formula & symmetry & case & method & remark & result & experiment \\
\hline
Ir$_4$Co$_4$RhTa$_3$ & P2/m & - & PBEsol+DMFT & - & largest lasting moment of a d shell in the paramagnet 0.268 μB; largest instantaneous moment of a d shell 1.483 μB; mass enhancement of the quasiparticles 1.345 & - \\
FeCo5Al4 & P4/mmm & - & PBEsol+SOC & - & magnetic moment 0.5 μB/atom & - \\
2H-GeC & - & -2.25% biaxial strain in the (0001) plane, other dimensions held & PET-OMat-S (machine-learned potential) & - & energy relative to the unstrained cell 18.27 meV/atom; mean in-plane stress, positive in tension -11.24 GPa & - \\
RuLa$_2$LiO$_6$ & C2/m & - & PBEsol & - & volume 12 Å³/atom & RuLa2LiO6 (P21/c): volume 12.20 Å³/atom (diffraction) \\
C$_6$N$_6$O$_3$ & P2$_1$ & - & rVV10 & - & electron effective mass 2.50 m_e & - \\
Cd$_2$Ge$_2$PAs$_3$ & C2 & on the lattice of Hg2Ge2PAs3 & r2SCAN & - & mean distance to the nearest neighbour 2.454 Å; mean distance from the Cd site to its 4 nearest neighbours 2.631 Å & - \\
HgBaNaSb & F$\bar{4}$3m & - & PET-OMat-S+D3(BJ) (machine-learned potential) & - & formation energy -0.7 eV/atom & - \\
TlH$_3$Cu$_2$S$_2$O$_{10}$ & C2/m & - & r2SCAN & - & density 4.649 g/cm³; mean distance to the nearest neighbour 1.479 Å; lattice constant a 9.010 Å; lattice constant b 6.399 Å; lattice constant c 7.774 Å; β of the conventional cell 117.1 ° & - \\
CrMo$_2$NbN$_4$ & P3m1 & P3m1 order with 4% unlike pairs & LDA & - & density of states within about 0.4 eV of the Fermi level 0.555 states/eV per atom & - \\
BaAl2O4 & P6322 & +2.4% biaxial strain in the (0001) plane & r2SCAN & doubtful & hole mass (harmonic mean over directions) 2.655 m_e & - \\
WK$_2$Cl$_4$I$_2$ & I4/mmm & - & LDA & - & lowest optical phonon at the zone centre (negative if imaginary) -47.71 cm⁻¹ & - \\
Bi$_4$Cd$_2$CaBa & Imma & - & vdW-DF2 & doubtful & density of states within about 0.4 eV of the Fermi level 0.297 states/eV per atom & - \\